| formula | symmetry | case | theory | result | experimental value |
|---|---|---|---|---|---|
| Ni3TiSi4 | Pmc21, no. 26 | Sb substitutional on Si (Sb_Si) (site 3 of 4), 12.5% Sb | r²SCAN | unit-cell edge length a 3.060 Å; unit cell dimension b 12.36 Å; unit-cell parameter c 5.680 Å; mean dopant-site bond length (CN = 10) 2.721 Å; change in cell volume per atom 5.992 % | - |
| NbSr6O8 | I4/mmm, no. 139 | N substitutional on O (N_O) (6-fold site), 1 in 16 | r²SCAN | unit-cell edge length a 7.178 Å; unit-cell parameter c 10.16 Å; mean dopant-site bond length (CN = 6) 2.512 Å; change in cell volume per atom 1.289 % | - |
| BiPd5Mg | P4/mmm, no. 123 | - | r²SCAN | unit-cell edge length a 3.982 Å; unit-cell parameter c 7.717 Å | - |
| AlIrZrMg | F-43m, no. 216 | Ta substitutional on Zr (Ta_Zr), 1 in 8 | r²SCAN | unit-cell edge length a 6.412 Å; mean dopant-site bond length (CN = 8) 2.711 Å; change in cell volume per atom -0.345 % | - |
| AlGa3Ir4 | P4/mmm, no. 123 | - | r²SCAN | unit-cell edge length a 2.984 Å; unit-cell parameter c 12.36 Å | - |
| CuCo7 | R-3m, no. 166 | - | r²SCAN | unit-cell edge length a 2.480 Å; unit-cell parameter c 49.06 Å | - |
| Be2LiNaP2 | P-3m1, no. 164 | Al substitutional on Be (Al_Be), 1 in 8 | r²SCAN | unit-cell edge length a 3.684 Å; unit-cell parameter c 8.109 Å; mean dopant-site bond length (CN = 3) 2.311 Å; change in cell volume per atom 2.387 % | - |
| tetragonal SrTiO3 | I4/mcm | - | r²SCAN | unit-cell edge length a 5.518 Å; unit-cell parameter c 7.827 Å | a = 5.511, c = 7.796 Å (diffraction) |
| TiBaSe3 | P3m1, no. 156 | - | r²SCAN | unit-cell edge length a 4.579 Å; unit-cell parameter c 7.504 Å | - |
| Zn4P6N12O | I-43m | In substituting for Zn, 1 in 8 | r²SCAN | unit-cell edge length a 8.070 Å; mean dopant-site bond length (CN = 4) 2.255 Å; change in cell volume per atom 1.738 % | - |
| Ti3NbHfC5 | I4mm, no. 107 | Y substitutional on Hf (Y_Hf), 1 in 5 | r²SCAN | unit-cell edge length a 3.154 Å; unit-cell parameter c 22.13 Å; mean dopant-site bond length (CN = 6) 2.323 Å; change in cell volume per atom 1.058 % | - |
| V5TiSb2 | P-4m2, no. 115 | Si substitutional on Sb (Si_Sb), 1 in 8 | r²SCAN | unit-cell edge length a 4.937 Å; unit-cell parameter c 4.915 Å; mean dopant-site bond length (CN = 12) 2.657 Å; change in cell volume per atom -1.536 % | - |
| VTiS3 | P21/m, no. 11 | - | r²SCAN | unit-cell edge length a 6.025 Å; unit cell dimension b 3.323 Å; unit-cell parameter c 8.566 Å; density 3.900 g/cm^3; average nearest-neighbor distance ⟨d_NN⟩ 2.356 Å; conventional unit-cell parameter β 104.5 ° | - |
| WMg3N4 | Pmn21, no. 31 | Ta substitutional on W (Ta_W), 1 in 4 | r²SCAN | unit-cell edge length a 6.780 Å; unit cell dimension b 5.858 Å; unit-cell parameter c 5.212 Å; mean dopant-site bond length (CN = 4) 1.940 Å; change in cell volume per atom 0.715 % | - |
| SnLa2O5 | Pbam, no. 55 | - | HSE06 | unit-cell edge length a 6.599 Å; unit cell dimension b 9.691 Å; unit-cell parameter c 3.379 Å; density 7.325 g/cm^3; average nearest-neighbor distance ⟨d_NN⟩ 2.202 Å; closest atom–atom distance 2.066 Å | - |
| Al6BeP2As5 | C2, no. 5 | middle pair | r²SCAN | unit-cell edge length a 5.546 Å; unit cell dimension b 38.94 Å; unit-cell parameter c 5.547 Å; minimum distance between the two beryllium atoms 5.340 Å | - |